Computed values

We ran PBE+D3(BJ) on LaYTe6 (space group Amm2) (-0.5% (001) biaxial strain) and found that its atomic volume is 29.8 Å³ per atom.
We ran PET-MAD-S 1.6 (machine-learned potential) on Ga2BSb3 (space group P3m1) and found that its atomic volume is 25.1 Å³ per atom.
When carbon (space group R-3m) (+2% (0001) biaxial strain) is calculated with rev-vdW-DF2, the atomic volume is 9.3 Å³ per atom. In the lab, unstrained C (Fd-3m) shows a volume of 5.67 Å³/atom (303 K, diffraction).
When Li2TaSbO6 (space group R3) (-1% biaxial strain in the (0001) plane) is calculated with PET-OMAD-S (machine-learned potential), the atomic volume is 10.3 Å³ per atom.
We ran PBEsol on vacancy-ordered double perovskite cesium hexachlorostannate (space group Fm-3m) and found that its atomic volume is 30.8 Å³ per atom. Experiment gives it a volume of 30.97 Å³/atom (diffraction).
We ran PBE on NiAs-type MoN (space group P63/mmc) (at 2.5 GPa) and found that its atomic volume is 10.0 Å³ per atom. As measured, MoN (P63mc) at ambient pressure has a volume of 10.01 Å³/atom (diffraction).
We ran PBE on ZnCd3O4 (space group P-43m) (+0.5% biaxial strain in the (001) plane) and found that its atomic volume is 15.6 Å³ per atom.
We ran PET-MAD-S 1.6 (machine-learned potential) on HfZrN2 (space group P-6m2) (+3% (0001) biaxial strain) and found that its atomic volume is 12.3 Å³ per atom.